Calculated properties

compound & space group & system & method & result & measured \\
\hline
hexagonal KSnAs & P6$_{3}$mc & - & rev-vdW-DF2 & frequency of the lowest Γ-point optical mode (negative values denote imaginary frequencies) 37.66 cm-1 & - \\
trigonal BeZn$_{2}$S$_{2}$Se & P3m1 & - & GGA-PBEsol & static dielectric constant 9.1 & - \\
rock-salt tantalum carbide & - & external pressure of 4 GPa & PET-OMAD-S (machine-learned potential) & longitudinal sound velocity v$_{l}$ (polycrystalline) 6.022 km/s; transverse acoustic velocity v$_{T}$ in polycrystalline form 3.290 km/s; elastic-constant Debye temperature T$_{D}$ 494.1 K & TaC (rock salt, Fm-3m) at ambient pressure: Debye temperature 590 K (powder, calorimetric, specific heat) \\
c-boron arsenide & - & - & PBE+D3(BJ) & average electron effective mass 0.29 mₑ & - \\